Q: What does vdW-DF-C09 give for intermetallic FeCo₃PtNi₃ in #115?
A: The magnetic moment is 1.22 μB/atom.

Task: estimate the PBEsol result for intermetallic Ta₄OsFe₂Ir in #166.
Answer: magnetic moment 0.43 μB/atom

Task: estimate the PBE result for intermetallic Li₈MgCo₄Hg₃ in #111.
Answer: magnetic moment 0.00 μB/atom

Task: estimate the mBJ result for rubidium manganese telluride (Rb₂MnTe₂) in #72.
Answer: magnetic moment 1.00 μB/atom

Q: What does PBE+D3(BJ) give for TiReS2Se2 in P-6m2 (at 6 GPa)?
A: The magnetic moment is 0.04 μB/atom.

Q: What does PBE give for RuFe5Pt2 in Cmmm?
A: The magnetic moment is 1.65 μB/atom.

Task: estimate the PBEsol result for Li2MgMn3O8 in R-3m (-2.4% biaxial strain in the (0001) plane).
Answer: magnetic moment 0.64 μB/atom
In the lab, Li2MgMn3O8 (P4332) shows a net moment of 0.643 μB/atom (roughly, at 1.8 K, by magnetisation measurements, on a polycrystal).

Q: What does PBE+U give for Gd3Al5SnO14 in P321?
A: The magnetic moment is 0.91 μB/atom.

Task: estimate the PBE result for intermetallic FeCo₂Cu in #123 (on the lattice of FeCo2Pd).
Answer: magnetic moment 1.55 μB/atom

Task: estimate the r2SCAN result for intermetallic RuIrAg₂Al₅ in #25.
Answer: magnetic moment 0.18 μB/atom

Task: estimate the r2SCAN result for PbVB₃O₇ in #67.
Answer: magnetic moment 0.00 μB/atom

Q: What does LDA give for intermetallic AgCo₃ in #47?
A: The magnetic moment is 1.28 μB/atom.